* Ag2GeS3 [Cc], +1% biaxial strain in the (010) plane, other dimensions held: HSE03 theoretical energy band gap 1.35 eV; vs expt.: unstrained Ag2GeS3 (Cmc21): band gap = 1.98 eV (optical absorption edge)
* TiV2TaC4 [R3m]: DFT-r2SCAN mean atomic volume 9.8 Å³ per atom
* Hg₄ZnTe₅ [R3m]: DFT-PBEsol formation enthalpy -0.18 eV per atom
* Zn₄Cd₃Se₇ [R3m], -1% equibiaxial strain in (0001): Stillinger-Weber (force field) mean atomic volume 24.4 Å³ per atom
* GaLuAg₂Se₂Te₂ [C2]: r2SCAN+D3(BJ)-ATM orientationally averaged effective hole mass (harmonic average) 0.693 mₑ
* GaHg₂AgS₄ [I-42m], +1% equibiaxial strain in (001): DFT (LDA) (remark: without LO-TO splitting) highest optical phonon frequency at Γ 339 cm^-1
* Ga3AlN2P2 [Cm], +1.5% uniaxial strain along [010], other dimensions held: DFT-r2SCAN theoretical energy band gap 0.54 eV
* GaIr₃YGd [R3m], at a pressure of 12 GPa: PET-OMat-S (machine-learned potential) (remark: without LO-TO splitting) highest optical phonon frequency at Γ 306 cm^-1
* KNaCdSn [F-43m]: PET-OMat-S (machine-learned potential) formation enthalpy -0.14 eV per atom
* TlAgI₄ [I-4], at a pressure of 3 GPa: HISS theoretical minimum direct band gap 1.639 eV
* IrCu [R-3m]: DFT-r2SCAN theoretical density 16.22 g/cc, average nearest-neighbor distance 2.616 Å, unit-cell edge length a 2.677 Å, c-axis length 12.66 Å, average distance from the Ir site to its 12 nearest neighbors 2.646 Å
* InGa3As4 [I-42m]: DFT-HSE06 unit-cell edge length a 5.791 Å, c-axis length 11.56 Å, theoretical density 5.342 g/cc, average nearest-neighbor distance 2.483 Å, shortest As nearest-neighbour distance 2.459 Å, distance from As to its farthest first-shell neighbor 2.618 Å